GaAu2CoSc4 (space group R-3m) / OFR2 (remark: doubtful: it includes the strain energy of another functional's geometry) / formation energy: -0.62 eV/atom
HfZnGa (space group P63/mmc) / DFT (PBEsol) / volume: 16.3 Å³/atom
β-HgS (space group F-43m), +2.4% uniaxial strain along [110] / r2SCAN meta-GGA / energy relative to the unstrained cell: 1.864 meV/atom / uniaxial stress, positive in tension: 1.004 GPa
Zn5MgS6 (space group C222), -2% uniaxial strain parallel to [001] / r2SCAN meta-GGA / computed smallest direct gap: 2.852 eV
Al3CuAg2 (space group P3m1) / r2SCAN meta-GGA / density of states within about 0.2 eV of the Fermi level: 0.279 states/eV per atom
ZnSnCd2O4 (space group Imm2) / HSE06 hybrid DFT (remark: doubtful: it includes the strain energy of another functional's geometry) / formation energy: -0.96 eV/atom
ordered Cd0.8Mg0.2Se0.1S0.1Te0.8 (space group P1) / DFT (PBEsol) / mean electron effective mass: 0.09 m_e
Zr4MgN5 (space group Immm), +3% isotropic strain within the (001) plane / r2SCAN meta-GGA / volume: 12.3 Å³/atom
COS (space group R3m), +2% isotropic strain within the (10-10) plane / TASK (remark: doubtful) / mean electron effective mass: 3.57 m_e
TiKF2Cl2 (space group P4/mmm) / mBEEF (remark: doubtful: it includes the strain energy of another functional's geometry) / formation energy: -2.78 eV/atom
Pt5Mn3 (space group P2/m), +0.5% isotropic strain within the (001) plane / DFT (PBEsol) / lattice constant a: 5.450 Å / lattice constant b: 3.877 Å / lattice constant c: 5.417 Å / density: 16.54 g/cm³ / mean distance to the nearest neighbour: 2.675 Å / shortest distance from Mn to its first shell of neighbours: 2.649 Å
B2NAs, 2D sheet / DFT (PBEsol) / ionization energy: 5.19 eV
OF2 (space group P42/mnm) / r2SCAN+D3(BJ) (remark: doubtful) / formation energy: 0.59 eV/atom
Cu2Al (space group Immm) / DFT (PBEsol) / density of states within about 0.2 eV of the Fermi level: 0.240 states/eV per atom / mean Fermi velocity: 10.35 10⁵ m/s / shear modulus (Hill average): 44.54 GPa / Young's modulus (Hill average): 121.1 GPa / Poisson's ratio (Hill average): 0.360 / longitudinal speed of sound in a polycrystal: 5.410 km/s
Pd2La3Ge4 (space group C2/m), +1% uniaxial strain parallel to [010] / MACE-MPA-0 (machine-learned potential) / volume: 23.8 Å³/atom
Hf2Mn2CSi2 (space group I4/mmm), FM spin arrangement / r2SCAN meta-GGA (remark: doubtful) / volume: 13.7 Å³/atom
AuLiH2 (space group R-3m) / mBEEF / mean electron effective mass: 0.11 m_e
h-BN, +0.5% uniaxial strain parallel to [1-100] / HSE06 hybrid DFT / computed band gap: 4.76 eV; vs expt.: unstrained BN (hexagonal, P63/mmc): band gap = 5.9 eV (direct)
ordered Si0.5Ge0.5 (space group P-6m2), +1.5% isotropic strain within the (10-10) plane / r2SCAN meta-GGA (remark: without LO-TO splitting) / highest zone-center phonon frequency: 452 cm-1; vs expt.: Si0.5Ge0.5 (diamond-type random alloy, Fd-3m): highest zone-centre phonon = 490 cm⁻¹ (film, 300 K, Raman scattering)
InAuS2 (space group P42/m) / r2SCAN meta-GGA / volume: 29.9 Å³/atom
AuIn4 (space group I41/a) / MACE-MPA-0 (machine-learned potential) / elastic constant C44: 7.21 GPa / Poisson's ratio (Hill average): 0.403 / longitudinal speed of sound in a polycrystal: 2.464 km/s / transverse speed of sound in a polycrystal: 0.994 km/s / elastic Debye temperature: 113.8 K
ordered Li3As0.5P0.5 (space group P-6m2) / HSE06 hybrid DFT / formation energy: -0.79 eV/atom
Hf2NbS3Te3 (space group P3m1), -3% biaxial strain in the (0001) plane, other dimensions held / r2SCAN+D3(BJ) / density of states within about 0.2 eV of the Fermi level: 0.469 states/eV per atom / mean in-plane stress, positive in tension: -4.258 GPa
Y3Ga2N5 (space group C2/m) / HSE06 hybrid DFT / computed band gap: 2.29 eV